First-principles data

AlTi2 (space group P-62m, #189), (10-10) surface, 4.3 Å film / LDA (remark: doubtful: it includes the strain energy of another functional's geometry) / E_surf 1.97 J m⁻²
CuNiSr2, (10-10) film, about 7 Å thick (on the ordered crystal's own axes), with Ag for the outermost Cu / r2SCAN / computed VBM–CBM gap 0.00 eV
Ba3GeO (space group Pnma, #62), (100) surface, 11.3 Å film / HSE06 / computed VBM–CBM gap 0.21 eV; vs experiment: bulk Ba3GeO (orthorhombic inverse perovskite, Pnma): band gap = 0.58 eV (ceramic, 300 K, diffuse reflectance)
Ti6CuZn (space group P4/mmm), neutral Cu vacancy, 32-atom cell / r2SCAN (remark: doubtful: the average over energy may be far from the value at the Fermi level itself, and can even change the other way) / average DOS within approximately ±0.4 eV of the Fermi level 1.324 states/eV per atom
FeTa2O6 (space group C2/m), (010) surface, 3.8 Å film / r2SCAN / electron affinity (EA) 3.59 eV
InBi (space group P4/nmm), Co substituting for In, 1 in 16 / PBEsol / average DOS within approximately ±0.4 eV of the Fermi level 0.468 states/eV per atom
VRbP2S7 (space group C2, #5) / PBEsol+DMFT / max. long-lived d moment (PM state) 2.056 Bohr magnetons / largest instantaneous d-electron local moment 2.355 Bohr magnetons
Ti4HfC5 (space group I4/m, #87) / MACE-MPA-0 (machine-learned potential) (remark: without LO-TO splitting) / highest-frequency Γ mode without LO–TO splitting 666 cm⁻¹
AlAgSr2 (space group P2_1/m, #11), (010) surface, 9.3 Å film / vdW-DF3-opt2 / electron work function 3.04 eV
TiV2Mn (space group Immm), (100) surface, 4.4 Å film / LDA (remark: doubtful: it includes the strain energy of another functional's geometry) / E_surf 2.95 J m⁻²
Zn5Ir2La5, (100) film, about 12 Å thick (on the ordered crystal's own axes) / PBEsol / average DOS within approximately ±0.2 eV of the Fermi level 0.865 states/eV per atom
Zr2TiVN4 (space group R3m), Fe substituting for V, 1 in 4 / r2SCAN+rVV10 (remark: doubtful: it includes the strain energy of another functional's geometry) / substitution energy 1.22 eV
Hf4P3O (space group Cmmm, #65) / MACE-MPA-0 (machine-learned potential) / atomic volume 16.5 A^3/atom
Ga4InSb5 (space group Imm2, #44), (100) surface, 8.8 Å film / HLE16 / ionization potential (IP) 5.77 eV
ScMo2AlIn3 (space group Fmm2) / MACE-MPA-0 (machine-learned potential) / atomic volume 19.3 A^3/atom
HfNbMn2 (space group P4/mmm), (110) surface, 6.5 Å film / PBEsol+DMFT / max. long-lived d moment (PM state) 1.455 Bohr magnetons / largest instantaneous d-electron local moment 2.420 Bohr magnetons / mass enhancement m*/m 2.228
TiHf2Se3Te3 (space group P3m1, #156), neutral V_Te (site 3 of 3), 36-atom cell, from the pure elements / LDA (remark: doubtful: it includes the strain energy of another functional's geometry) / defect formation energy 2.78 eV
NpPd2Ge2 (space group I4/mmm), (100) surface, 6.2 Å film / PBEsol (remark: doubtful: the result may have an error that comes from the set-up or the analysis) / highest spin moment of any atom 3.888 Bohr magnetons
Al2PtBa (space group R3m, #160), (11-20) surface, 8.7 Å film / r2SCAN / average nearest-neighbour interatomic distance 2.687 angstrom / film thickness (nucleus to nucleus) 7.682 angstrom / minimum distance between any two atoms 2.461 angstrom
Sn2SbTe4 (space group Fdd2, #43) / r2SCAN / calculated density 5.955 g/cm^3 / average nearest-neighbour interatomic distance 2.995 angstrom / cell length a 14.82 angstrom / lattice constant b 14.96 angstrom / unit cell dimension c 8.746 angstrom / mean nearest-neighbour (NN) distance of tellurium for a coordination number of 4 3.093 angstrom
AlAg4Au (space group Cmmm, #65) / LDA / average DOS within approximately ±0.2 eV of the Fermi level 0.277 states/eV per atom
CsCl-type TlLi, (110) surface, 21.7 Å film / PBEsol (remark: doubtful) / E_surf 0.51 J m⁻²
Pt2IrRh (space group F222, #22) / LDA (remark: doubtful: it includes the strain energy of another functional's geometry) / alloy formation enthalpy from the I4/mmm parent compounds RhPt3 and RhIr3 30.78 meV atom⁻¹
RhAsTe (space group P21/c) / MACE-MPA-0 (machine-learned potential) / formation energy -0.51 eV per atom
Ga2La (space group Fd-3m, #227), Pb_Ga, 25% Pb / r2SCAN+D3(BJ) / average DOS within approximately ±0.4 eV of the Fermi level 0.475 states/eV per atom
AgCo2Ir (space group R-3m, #166), (11-20) surface, 4.0 Å film / PBEsol / average nearest-neighbour interatomic distance 2.418 angstrom / film thickness (nucleus to nucleus) 2.923 angstrom / minimum distance between any two atoms 2.158 angstrom
Sn4AuPt2, (0001) film, about 9 Å thick (on the ordered crystal's own axes) / MVS / average DOS within approximately ±0.2 eV of the Fermi level 0.598 states/eV per atom
CrW3Ta2N6 (space group C2/m, #12) / PBEsol / average DOS within approximately ±0.4 eV of the Fermi level 0.417 states/eV per atom
YCaS2 (space group P4/mmm, #123), (110) surface, 11.0 Å film / PBEsol / average DOS within approximately ±0.2 eV of the Fermi level 0.281 states/eV per atom
In2ScN3 (space group Cc, #9), Mg_In (site 2 of 2), 1 in 12 / r2SCAN / cell length a 10.62 angstrom / lattice constant b 6.142 angstrom / unit cell dimension c 6.553 angstrom / ⟨d⟩ from the doped site to its 4 NNs 2.116 angstrom / relative variation of the volume per atom -0.902 %
NiCuSrF6 (space group C2, #5), neutral V_F (site 3 of 3), 27-atom cell / HSE06 (remark: doubtful) / computed maximum bandgap in the neighbourhood of the Fermi energy 1.512 eV
MgCN2 (space group R-3m, #166) / r2SCAN / cell length a 3.264 angstrom / unit cell dimension c 14.12 angstrom / calculated density 2.459 g/cm^3 / average nearest-neighbour interatomic distance 1.467 angstrom / minimum distance between any two atoms 1.223 angstrom; vs experiment: a = 3.273, c = 14.128 Å (powder X-ray diffraction)